Simulation summary

Compound & Symmetry & Case & Functional & Remark & Result & experimental value \\
\hline
alpha-GeTe & R3m & -1% biaxial strain in the (0001) plane & LDA & - & V/N 25.4 Å3/atom & unstrained GeTe (Fm-3m): volume 27.16 Å³/atom (diffraction) \\
Cd2SSe & R3m & - & SCAN & - & calculated energy band gap 1.07 eV & - \\
rhombohedral ordered Ge$_{0.5}$Si$_{0.5}$C & R3m, no. 160 & +0.5% (11$\bar{2}$0) biaxial strain & PBEsol & - & V/N 11.2 Å3/atom & - \\
tetragonal CdGaInSe$_{4}$ & I$\bar{4}$, no. 82 & -3% (110) biaxial strain & r2SCAN & - & hole effective mass m$_{h}$* harmonically averaged over directions 0.312 m₀; E$_{strain}$ 12.61 meV atom⁻¹; average in-plane normal stress (+ tensile, − compressive) -2.422 GPa & - \\
tetragonal Al$_{2}$FeLaO$_{6}$ & I$\bar{4}$2m, no. 121 & - & PBEsol & not the ground state & ρ 5.735 g/cm3; average distance from each atom to its closest neighbor 1.961 angstrom; unit-cell edge length a 5.209 angstrom; c lattice constant 7.357 angstrom; average Fe-site bond length (4 nearest neighbors) 2.084 angstrom & - \\
InAl2GaPAs3 & Pm & +1.5% biaxial strain in the (001) plane & PET-OMAD-S+D3(BJ) (machine-learned potential) & - & E$_{strain}$ 4.356 meV atom⁻¹; average in-plane normal stress (+ tensile, − compressive) 2.026 GPa & - \\
SnGeSe2 & P21/m & Pm order with 0% unlike pairs & PBE & doubtful: it includes the strain energy of another functional's geometry & energy relative to the Pmc21 ordering 4.987 meV atom⁻¹ & - \\
zircon-type O$_{4}$VY & - & +1.5% strain applied along the [110] axis & PBEsol & - & unit-cell edge length a 7.121 angstrom; c lattice constant 6.240 angstrom; ρ 4.280 g/cm3; average distance from each atom to its closest neighbor 1.807 angstrom; d$_{min}$(V–first shell) 1.710 angstrom; maximum first-shell bond length around vanadium 1.710 angstrom & unstrained O4VY (I41/amd): a = 7.1, c = 6.28 Å (powder XRD), density 4.22 g/cm³ (298 K) \\
SnGe3SSe3 & Pm & - & revTPSS & doubtful: it includes the strain energy of another functional's geometry & E$_{f}$ -0.34 eV atom⁻¹ & - \\
tetragonal ordered Mg$_{0.75}$Zn$_{0.25}$O & P4/mmm, no. 123 & P = 5 GPa & rigid-ion Morse (force field) & - & lowest zone-center optical phonon frequency (negative if imaginary) 149.8 1/cm & - \\
CdAlGaS4 & I-4 & - & PBEsol & - & hole effective mass m$_{h}$* harmonically averaged over directions 0.496 m₀ & - \\
monoclinic B$_{2}$Na$_{4}$O$_{5}$ & C2/c, no. 15 & +1% (100) biaxial strain & PBE & - & calculated direct band gap 3.625 eV & - \\